Measurements on unstrained Si3N4 (P63/m) find a volume of 10.40 Å³/atom (295 K, diffraction).
Q: What does PET-OMAD-S (machine-learned potential) give for β-Si3N4 [P63/m] (+1.6% biaxial strain in the (0001) plane)?
A: The volume is 10.8 Å³/atom.

Task: estimate the PET-OMat-S (machine-learned potential) result for Ga6As5Sb [Cm, No. 8].
Answer: volume 24.8 Å³/atom

Experiment gives Cs2SrV4O12 (P4/mmm) at ambient pressure a volume of 18.41 Å³/atom (diffraction).
Task: estimate the MACE-MPA-0 (machine-learned potential) result for Cs2SrV4O12 [P4/mmm] (at 1.5 GPa).
Answer: volume 19.1 Å³/atom

Q: What does DFT (PBEsol) give for Zn3CdS2SeTe [Cm]?
A: The volume is 23.4 Å³/atom.